With PBEsol, we obtain for Pd₁₀CdGaAs₂ (space group #47) a mean atomic volume of 15.5 Å3/atom.
Calculations on TlPbGeO₃F (space group #187) with PET-OMAD-S (machine-learned potential) yield a mean atomic volume of 19.5 Å3/atom.
With SOGGA11, we obtain for Cs₂NaTiCl₆ (space group #225) (external pressure of 3 GPa) a net magnetic moment μ of 0.10 μB per atom.
Calculations on ordered PuSe₀.₂₅S₀.₇₅ (space group #221) (under biaxial strain of +1.6% in the (001) plane) with SevenNet-l3i5 (machine-learned potential) yield a mean atomic volume of 23.4 Å3/atom.
Calculations on Ca₃Mg₃In₂Ga (space group #189) with AM05 yield a mean atomic volume of 25.8 Å3/atom.
Calculations on La3CoInS7 (space group P63) (no spin) with PBEsol yield a mean atomic volume of 22.2 Å3/atom. In experiments on La3CoInS7 (P63), the volume is 23.24 Å³/atom (173 K, diffraction).
With PET-MAD-S 1.6 (machine-learned potential), we obtain for SnPb4Se5 (space group R-3m) (+2.4% uniaxial strain along [1-100]) a strain energy per atom of 2.084 meV per atom and a longitudinal stress in uniaxial tension (+) or compression (−) of 1.006 GPa.
With r²SCAN, we obtain for TiSnTaSe6 (space group P3m1) an average DOS within approximately ±0.2 eV of the Fermi level of 0.323 states/eV per atom.
With PBEsol, we obtain for ordered Ag₄Al₁.₅Ga₁.₅ (space group #6) (Pm-ordered, unlike-pair fraction 67%) an average DOS within approximately ±0.4 eV of the Fermi level of 0.283 states/eV per atom.
With PBEsol, we obtain for VCo₃ (space group #194) an average DOS within approximately ±0.4 eV of the Fermi level of 1.014 states/eV per atom.
With Stillinger-Weber (force field), we obtain for ordered HgSe₀.₆Te₀.₄ (space group #44) a lowest zone-centre optic mode frequency (negative when imaginary) of 34.25 cm^-1.
With LDA, we obtain for Li₂SrPH (space group #63) (remark: doubtful: it includes the strain energy of another functional's geometry) a formation energy of -0.83 eV atom⁻¹.
With SOGGA, we obtain for ScRhSnAl4 (space group P4/mmm) (-0.5% biaxial strain in the (100) plane) an average DOS within approximately ±0.2 eV of the Fermi level of 0.338 states/eV per atom, a strain energy per atom of 0.680 meV per atom and a mean in-plane stress σ∥ (positive = tensile) of -1.180 GPa.
With HSE06, we obtain for Ag5Cu3 (space group P2/m) (remark: doubtful: it includes the strain energy of another functional's geometry) a formation energy of 0.07 eV atom⁻¹.
Calculations on PbCd₄Se₅ (space group #160) with HSE06 yield a theoretical smallest direct gap of 1.764 eV.
With evGW0@r²SCAN, we obtain for InBN₂ (space group #156) a theoretical smallest direct gap of 1.868 eV.
Calculations on ZnNi₃S₄ (space group #215) with PET-OMat-S (machine-learned potential) yield a mean atomic volume of 16.6 Å3/atom.
Calculations on ordered Y₂Se₀.₅Te₂.₅ (space group #12) (lattice fixed to that of Y₄STe₅) with PBEsol yield a K0 of 39 GPa.
Calculations on Mn₃Sn₂ (space group #62) (shear strain of +1.8% between the [100] and [010] directions) with PBEsol yield a net magnetic moment μ of 1.31 μB per atom.
Calculations on C₄H₈N₂O₃ (space group #4) with rVV10 yield an electron band mass of 3.17 m_0.
With HSE06, we obtain for Ta₂Re₇ (space group #164) an average DOS within approximately ±0.2 eV of the Fermi level of 0.553 states/eV per atom.
With r²SCAN, we obtain for α-Sr₂CrO₄ (space group #139) an average DOS within approximately ±0.2 eV of the Fermi level of 0.417 states/eV per atom, a DOS spin polarization near EF of 100 % and a maximum atom-resolved spin moment of 1.993 μ_B.
With HSE06, we obtain for Sc₃Ga₂Al₂N₇ (space group #160) a formation energy of -1.24 eV atom⁻¹.
Calculations on NiB (space group Cmcm) with HSE06 yield a theoretical band gap of 0.00 eV. In experiments on it, the band gap is 0 eV (metallic, no gap).